First-principles data

LiCuAl2Ge4N8 [P1]
functional: r²SCAN
bulk modulus: 180 GPa

Cd6Zn(SH)S6Cl [Pmn21]
functional: r²SCAN
magnetic moment: 0.00 μB per atom

Te2S [C2]
functional: HSE06 with spin-orbit coupling
excess of the least direct gap over the band gap by HSE06 with spin-orbit coupling: 0.28 eV
narrowing of HSE06's band gap by spin-orbit coupling: 0.22 eV

Sr<sub>8</sub>O<sub>7</sub>(O<sub>2</sub>) [Immm]
functional: r²SCAN
computed least direct gap: 3.62 eV

Li2Sn3O7 [P-1]
functional: r2SCAN+rVV10
formation energy: -1.94 eV per atom

Sr<sub>3</sub>PtSe<sub>2</sub> [Cmcm]
functional: HSE06
computed band gap: 0.00 eV

Ni6Ge2Si [P-62m]
functional: r²SCAN
computed band gap: 0.00 eV

TiTa<sub>3</sub>Co<sub>8</sub>Ga<sub>3</sub>Si [Pm-3m]
functional: r²SCAN
volume: 12.7 Å³ per atom

MoSi2O7 [P2/c]
functional: r2SCAN+U+rVV10
formation energy: -2.43 eV per atom

Sr<sub>10</sub>Ca<sub>2</sub>Ga<sub>4</sub>Al<sub>10</sub>O<sub>32</sub>Te [I-4]
functional: r²SCAN
bulk modulus: 92 GPa

ZrTa<sub>2</sub>C<sub>3</sub> [Immm]
functional: r2SCAN+rVV10
remark: 100% if the elements aren't told apart
share of the equilibrium shape on its main form of face: 66 %

gallium oxide (Ga<sub>2</sub>O<sub>3</sub>) [R-3m]
functional: r2SCAN+rVV10
volume: 11.1 Å³ per atom
measured: Ga2O3 (C2/m): volume 10.44 Å³/atom (273 K, diffraction)

RhSn4 [I41/acd]
functional: r²SCAN
shear modulus: 36 GPa
Young's modulus: 93 GPa

LiCe<sub>2</sub>AlV<sub>4</sub>O<sub>16</sub> (001) surface [C2/m]
functional: r²SCAN
remark: may be polar
surface energy: 0.60 J/m²

ZnV<sub>3</sub>O<sub>8</sub> [Ima2]
functional: r2SCAN+U
remark: the magnetic order is undecided
largest atomic moment: 0.70 μB
magnetisation: 0.08 T
lead of parallel spins over the best other order: 0.0 meV per magnetic atom

NdSc<sub>7</sub>Hf<sub>8</sub>N<sub>16</sub> [R-3m], compare: mixture
functional: RPBE
remark: 4f levels left out
volume in RPBE: 12.19 Å³ per atom
formation energy in RPBE: -1.604 eV per atom